Computed values

We ran DFT-r2SCAN on monoclinic Ru2Ta4N3 (C2/m, no. 12) and found that its lattice constant a is 5.189 Å, its lattice constant b is 9.189 Å, its lattice constant c is 4.817 Å, its density is 14.00 g/cm³, its mean distance to the nearest neighbour is 2.112 Å and its β of the conventional cell is 90.08 °.

When AgAlO2 (I4mm) (at 8 GPa) is calculated with r2SCAN+D3(BJ), the lattice constant a is 3.590 Å, the lattice constant c is 7.874 Å, the density is 5.459 g/cm³, the mean distance to the nearest neighbour is 1.929 Å and the mean distance from the Ag site to its 4 nearest neighbours is 2.328 Å.

When cubic MoWO6 (Fm-3m, no. 225) is calculated with DFT-PBE, the lattice constant a is 7.653 Å, the density is 5.568 g/cm³ and the mean distance to the nearest neighbour is 1.910 Å.

When monoclinic Al2CuAg (Cm, no. 8) (+0.8% uniaxial deformation along [001]) is calculated with DFT-PBE, the lattice constant a is 9.053 Å, the lattice constant b is 3.000 Å, the lattice constant c is 4.619 Å, the density is 6.067 g/cm³, the mean distance to the nearest neighbour is 2.656 Å and the shortest distance from Ag to its first shell of neighbours is 2.654 Å.

When rhombohedral AlInSc2O6 (R3, no. 146) is calculated with DFT-r2SCAN, the lattice constant a is 5.257 Å, the lattice constant c is 13.87 Å, the density is 4.918 g/cm³, the mean distance to the nearest neighbour is 1.982 Å, the shortest distance from Sc to its first shell of neighbours is 2.046 Å and the longest distance from Sc to its first shell of neighbours is 2.202 Å.

We ran DFT-PBE on rhombohedral Sn2Ag3Co3 (R3m, no. 160) (spin polarisation off) and found that its lattice constant a is 4.385 Å, its lattice constant c is 23.56 Å, its density is 9.368 g/cm³ and its mean distance to the nearest neighbour is 2.597 Å.

We ran DFT-r2SCAN on hexagonal TlScS2 (P63/mmc, no. 194) and found that its lattice constant a is 3.785 Å, its lattice constant c is 14.96 Å, its density is 5.607 g/cm³, its mean distance to the nearest neighbour is 2.750 Å, its shortest distance from S to its first shell of neighbours is 2.603 Å and its longest distance from S to its first shell of neighbours is 2.603 Å. Measurements on it find a = 3.761, c = 14.942 Å (powder).

We ran DFT-PBE on monoclinic Zn2GeSiN4 (Pc, no. 7) (biaxial ε∥ = -0.5%, (100) plane) and found that its lattice constant a is 5.171 Å, its lattice constant b is 6.372 Å, its lattice constant c is 5.361 Å, its density is 5.407 g/cm³, its mean distance to the nearest neighbour is 1.856 Å and its shortest distance from Zn to its first shell of neighbours is 2.028 Å.

We ran DFT-PBEsol on B20 ruthenium monosilicide and found that its lattice constant a is 4.696 Å, its density is 8.286 g/cm³, its mean distance to the nearest neighbour is 2.386 Å and its shortest distance from Ru to another atom is 2.386 Å. Experimentally, RuSi (P213) has a = 4.703 Å (FeSi type) and a density of 8.3 g/cm³ (cubic, T^4).

We ran DFT (LDA) on tetragonal TiZrCaSrO6 (P-42c, no. 112) and found that its lattice constant a is 5.464 Å, its lattice constant c is 8.045 Å, its density is 5.017 g/cm³, its mean distance to the nearest neighbour is 2.064 Å, its shortest distance from O to its first shell of neighbours is 1.930 Å and its longest distance from O to its first shell of neighbours is 2.061 Å.

We ran DFT-PBEsol on Mg3Ag13 (P4mm) (-3% biaxial strain in the (001) plane) and found that its lattice constant a is 3.947 Å, its lattice constant c is 16.95 Å, its density is 9.278 g/cm³, its mean distance to the nearest neighbour is 2.791 Å, its shortest distance from Mg to its first shell of neighbours is 2.791 Å and its longest distance from Mg to its first shell of neighbours is 2.926 Å.

We ran DFT-PBE on cubic gallium oxide (Ia-3, no. 206) and found that its lattice constant a is 9.415 Å, its density is 5.967 g/cm³, its mean distance to the nearest neighbour is 1.969 Å, its shortest distance from O to its first shell of neighbours is 1.963 Å and its longest distance from O to its first shell of neighbours is 2.084 Å. In the lab, Ga2O3 (Ia-3) shows a = 9.255 Å (film, X-ray diffraction). In the lab, Ga2O3 (α (corundum type), R-3c) shows a density of 6.4762 g/cm³ (297 K, X-ray density).

We ran DFT-PBE on monoclinic Al5PAs2Sb2 (Cm, no. 8) and found that its lattice constant a is 13.76 Å, its lattice constant b is 4.159 Å, its lattice constant c is 10.19 Å, its density is 3.661 g/cm³, its mean distance to the nearest neighbour is 2.490 Å and its β of the conventional cell is 119.5 °.

When NbNi3 (Pmmn) is calculated with DFT-PBE, the lattice constant a is 4.253 Å, the lattice constant b is 5.112 Å, the lattice constant c is 4.551 Å, the density is 9.027 g/cm³, the mean distance to the nearest neighbour is 2.533 Å and the shortest distance from Nb to its first shell of neighbours is 2.560 Å. Measurements on it find a = 4.26, b = 5.116, c = 4.565 Å (diffraction, on the paper's own axes).

When a two-dimensional (2D) nanosheet of NbTaSe2S2I4 (in-plane uniaxial ε = +0.75%, ⊥ shortest lattice translation) is calculated with DFT-PBEsol, the lattice constant a is 7.103 Å, the lattice constant b is 11.75 Å, the mean distance to the nearest neighbour is 2.538 Å, the height between the outermost atoms is 4.364 Å, the shortest distance from Nb to its first shell of neighbours is 2.477 Å and the longest distance from Nb to its first shell of neighbours is 2.950 Å.

When monoclinic Sn4S3Se5 (Cm, no. 8) is calculated with PBE+D3(BJ), the lattice constant a is 24.66 Å, the lattice constant b is 3.779 Å, the lattice constant c is 6.532 Å, the density is 5.454 g/cm³, the mean distance to the nearest neighbour is 2.648 Å and the β of the conventional cell is 105.0 °.

We ran DFT-r2SCAN on rhombohedral MoV3O6 (R3, no. 146) (biaxial ε∥ = +1.6%, (0001) plane) (remark: doubtful) and found that its lattice constant a is 5.054 Å, its lattice constant c is 14.14 Å, its density is 5.493 g/cm³, its mean distance to the nearest neighbour is 1.982 Å, its shortest distance from O to its first shell of neighbours is 1.960 Å and its longest distance from O to its first shell of neighbours is 2.127 Å.

We ran DFT-r2SCAN on tetragonal AgH2N (I-4, no. 82) (at a pressure of 2 GPa) and found that its lattice constant a is 5.298 Å, its lattice constant c is 11.70 Å, its density is 5.011 g/cm³, its mean distance to the nearest neighbour is 1.378 Å and its mean distance from the Ag site to its first shell of neighbours is 2.642 Å.

When monoclinic Cd2Sn4Se3Te3 (P2/m, no. 10) (at a pressure of 4 GPa) is calculated with DFT-r2SCAN, the lattice constant a is 7.347 Å, the lattice constant b is 4.257 Å, the lattice constant c is 10.25 Å, the density is 6.833 g/cm³, the mean distance to the nearest neighbour is 2.923 Å and the mean distance from the Cd site to its 6 nearest neighbours is 2.937 Å.

We ran rev-vdW-DF2 on trigonal Mo2STe3 (P3m1, no. 156) (biaxial ε∥ = +2%, (0001) plane) and found that its lattice constant a is 3.507 Å, its lattice constant c is 13.45 Å, its density is 7.036 g/cm³, its mean distance to the nearest neighbour is 2.645 Å, its shortest distance from Mo to its first shell of neighbours is 2.473 Å and its longest distance from Mo to its first shell of neighbours is 2.746 Å.

We ran DFT-r2SCAN on orthorhombic TaNb3O8 (C222, no. 21) (at a pressure of 8 GPa) and found that its lattice constant a is 5.639 Å, its lattice constant b is 8.615 Å, its lattice constant c is 5.653 Å, its density is 7.107 g/cm³, its mean distance to the nearest neighbour is 1.978 Å and its shortest distance from O to its first shell of neighbours is 1.944 Å.

We ran DFT-PBEsol on tetragonal Ag4FCl3 (P4/mmm, no. 123) and found that its lattice constant a is 3.800 Å, its lattice constant c is 10.44 Å, its density is 6.135 g/cm³, its mean distance to the nearest neighbour is 2.492 Å, its shortest distance from F to its first shell of neighbours is 2.371 Å and its longest distance from F to its first shell of neighbours is 2.371 Å.

We ran PBE+D3(BJ) on W2Mo2S7Se (P3m1) (+1% biaxial strain in the (0001) plane) and found that its lattice constant a is 3.198 Å, its lattice constant c is 24.27 Å, its density is 6.665 g/cm³, its mean distance to the nearest neighbour is 2.421 Å, its shortest distance from Se to its first shell of neighbours is 2.529 Å and its longest distance from Se to its first shell of neighbours is 2.529 Å.

We ran DFT-PBE on trigonal NiCr5Te6 (P-3m1, no. 164) and found that its lattice constant a is 4.072 Å, its lattice constant c is 18.37 Å, its density is 6.826 g/cm³ and its mean distance to the nearest neighbour is 2.793 Å.